Compound & Symmetry & Case & Functional & Remark & Result & measured \\
\hline
K$_2$TeBr$_3$Cl$_3$ & Cm & - & MACE-MPA-0 (machine-learned potential) & without LO-TO splitting & top zone-centre optical mode 244 cm⁻¹ & - \\
nickel monoboride & I4$_1$/amd & - & SCAN & - & E$_{form}$ -0.2 eV/atom & NiB (Cmcm): formation enthalpy = -46 kJ/mol (quoted from thermochemical reference data) \\
ZrIrP & P$\bar{6}$2m & - & GGA-PBEsol & doubtful & ρ$_{ab}$ (phonon-limited, 300 K) 434.8 μΩ·cm; phonon contribution to the c-axis resistivity at 300 K 330.3 μΩ·cm; EPC constant λ 2.760; electronic mean free path ℓ at 300 K 0.967 nm & - \\
chalcopyrite zinc tin phosphide & I$\bar{4}$2d & - & CAM-B3LYP+SOC & - & lowest optical phonon frequency at Γ (imaginary shown as negative) 96.71 cm⁻¹ & - \\
HgSn$_3$Te$_3$Se & Amm2 & - & GGA-PBEsol & without LO-TO splitting & top zone-centre optical mode 138 cm⁻¹ & - \\
In3GaAs3Sb & Pm & - & HSE & - & volume per atom 29 Å³/atom & - \\
V2SiO5 & I41/amd & -1.5% uniaxial strain along [001] & HSE & - & magnetic moment per atom 0.5 μB per atom & - \\
Pb$_3$SeTe$_2$ & Immm & - & HSE & - & ρ$_{calc}$ 8.053 g/cm³; mean nearest-neighbour (NN) spacing 3.157 Å; lattice parameter a 4.519 Å; cell parameter along the b axis 6.421 Å; unit-cell edge length c 13.59 Å; avg. NN distance at the Pb site (6 neighbors) 3.204 Å & - \\
BaMgAg2In2 & P-3m1 & - & PET-MAD-S 1.6 (machine-learned potential) & - & elastic constant C$_{44}$ 10.57 GPa; VRH Poisson's ratio 0.338; polycrystalline longitudinal sound velocity 3.283 km s⁻¹; v$_t$ (polycrystal) 1.624 km s⁻¹; θ$_D$ from the mean sound velocity 182.4 K & - \\
Ti$_2$AlN MAX phase & - & uniaxial strain ε = -1% along [1$\bar{1}$00] & TPSS & - & density of states N(E) averaged over approximately E$_F$ ± 0.2 eV 0.462 states/eV per atom & - \\
In3YSb2Te6 & Cm & - & optB88-vdW & - & electron effective mass m* 0.18 mₑ & - \\
ordered Hf$_{0.5}$Zr$_{1.5}$P & I4mm & - & GGA-PBEsol & - & lowest optical phonon frequency at Γ (imaginary shown as negative) 99.76 cm⁻¹; ρ$_{ab}$ (phonon-limited, 300 K) 27.38 μΩ·cm; phonon contribution to the c-axis resistivity at 300 K 51.37 μΩ·cm; EPC constant λ 0.541; electronic mean free path ℓ at 300 K 4.804 nm & - \\
Ba$_2$HfMnO$_6$ & Fm$\bar{3}$m & - & GGA-PBEsol & not the ground state; doubtful & electron effective mass m* 0.86 mₑ & - \\
TlCu$_2$InCl$_6$ & R$\bar{3}$ & at 1 GPa & HSE & - & lattice parameter a 6.768 Å; unit-cell edge length c 20.48 Å; ρ$_{calc}$ 4.040 g/cm³; mean nearest-neighbour (NN) spacing 2.368 Å; min. Tl–1NN distance 3.165 Å; maximum first-shell bond length around thallium 3.165 Å & - \\
bismuth niobate & P$\bar{1}$ & - & r²SCAN & - & static k value 46 & BiNbO4 (Pnna): static permittivity = 42.7 (ceramic, microwave, with 0.8 wt% V2O5 sintering aid, sintered 960 C) \\
cubic rubidium magnesium chloride & - & (110) biaxial strain, ε = -1% & r2SCAN+D4 & without LO-TO splitting & top zone-centre optical mode 299 cm⁻¹ & - \\